Simulation summary

In₄Zn₂Ti₅Zr in I4mm
functional: PET-OMat-S (machine-learned potential)
atomic volume: 18.5 Å^3/atom

InZnCaBa in F4̄3m
functional: PBEsol
atomic volume: 30.2 Å^3/atom

AgNaF₆ in R3̄, +1% uniaxial deformation along [11̄00]
functional: PBEsol
remark: doubtful: two programs disagree under PBEsol
atomic volume: 14.7 Å^3/atom

Cu₂CaP₂ in I4/mmm
functional: PBEsol
atomic volume: 15.1 Å^3/atom

Sn2S3Te in P-3m1, +1% biaxial strain in the (0001) plane
functional: r2SCAN+D3(BJ)
atomic volume: 26.0 Å^3/atom

WZrO₄ in Cmmm
functional: PET-OMat-S (machine-learned potential)
atomic volume: 12.7 Å^3/atom

MgPb₃SeTe₃ in Amm2
functional: r2SCAN+SOC
atomic volume: 32.3 Å^3/atom

HgAsOSe in C2
functional: PBEsol
atomic volume: 20.9 Å^3/atom

CaYIrRh3 in R3m
functional: HSE06
atomic volume: 17.5 Å^3/atom

SnIn₂HgI₄ in C2/m
functional: r2SCAN+SOC
atomic volume: 38.1 Å^3/atom

Nb₂Hf₂CN₃ in Pmmm
functional: OFR2
atomic volume: 11.2 Å^3/atom

δ′-niobium(III) nitride, -0.75% uniaxial deformation along [11̄00]
functional: PBEsol
atomic volume: 10.4 Å^3/atom
lab value: unstrained NbN (P63/mmc): volume = 10.55 Å³/atom (diffraction)